Calculated properties

| crystal | space group | case | observed | theory | remark | result |
|---|---|---|---|---|---|---|
| CuGa2Te4 | I-42m | - | - | r2SCAN+rVV10 | - | density 5.89 g/cm³; energy above competing phases 39 meV/atom; cohesive energy 3.17 eV/atom; states at Fermi level 0.48 per eV per atom |
| SnV5 | Cmmm | - | - | PBEsol | - | net magnetic moment 0.0 μB per atom |
| PdMgEr | P-62m | - | - | r2SCAN | - | formation energy -0.7 eV per atom |
| CaLaGe | P63/mmc | (10-10) surface | - | r2SCAN+rVV10 | - | work function 2.9 eV |
| CdSbP | C2 | - | - | HSE06 | - | calculated least direct gap 1.36 eV; calculated band gap with spin-orbit coupling 0.74 eV |
| Ca4Hf4O11 | Pm | - | - | r2SCAN | - | shear modulus 90 GPa; Young's modulus 225 GPa |
| CoAc3O6 | P21/c | - | - | r2SCAN+U | - | density 8.71 g/cm³; energy above competing phases 192 meV/atom |
| PtGe4 | Ccce | - | - | r2SCAN | - | formation energy 0.0 eV per atom |
| Sc2Ba3O6 | I4/mmm | - | - | HSE06 | - | calculated band gap 3.4 eV |
| Ca2K2Si2O7 | P63/mcm | - | - | a fit to the RPA's screening (on r2SCAN's bands) | - | inverse range of the screening 1.36 Å⁻¹ |
| CrRuP | Pnma | - | - | HSE06 | - | calculated band gap 0.3 eV |
| CsSCN | Pnma | - | volume 26.31 Å³/atom (diffraction) | r2SCAN | - | volume 27 Å³ per atom |
| cubic HgF2 | - | - | - | HSE06 | - | calculated least direct gap 2.90 eV |
| Pd2NdGe(201) slab | Pnma | - | - | r2SCAN | on (201) | barrier to splitting gaseous H2S in r2SCAN 0.00 eV |
| In3Y7N2 | I4/mmm | - | - | r2SCAN+rVV10 | - | net magnetic moment 0.0 μB per atom |
| InBiO4(111) slab | P2/c | - | - | r2SCAN | - | surface energy 1.0 J/m² |
| Al4PtTb2Si2(103) slab | I4/mmm | - | - | r2SCAN | - | work function 3.2 eV |
| NiCr2O4 | Imma | - | NiCr2O4 (I41/amd): bulk modulus 183 GPa (powder, 300 K, synchrotron XRD in helium-loaded diamond-anvil cell) | r2SCAN+U | - | bulk modulus 192 GPa |
| AgNa3O2 | Ibam | - | - | r2SCAN | - | net magnetic moment 0.0 μB per atom |
| Sc2CuKSe4 | Cmcm | - | - | r2SCAN+rVV10 | - | volume 23 Å³ per atom |
| RbYO2 | R-3m | - | - | r2SCAN | - | density 5.02 g/cm³; energy above competing phases -115 meV/atom; cohesive energy 5.59 eV/atom |
| Ga2Si2O7 | C2/m | - | - | r2SCAN | - | density 4.46 g/cm³; energy above competing phases 58 meV/atom; cohesive energy 5.68 eV/atom |
| AlTa11N12 | R32 | (10-10) surface | - | r2SCAN | - | surface energy 2.7 J/m² |
| Pt7Co3 | P4/mmm | - | - | r2SCAN+rVV10 | - | largest atomic moment 2.25 μB; magnetisation 0.72 T; size of the spin polarisation at Fermi level 43 %; lead of parallel spins over the best other order 9 meV per magnetic atom |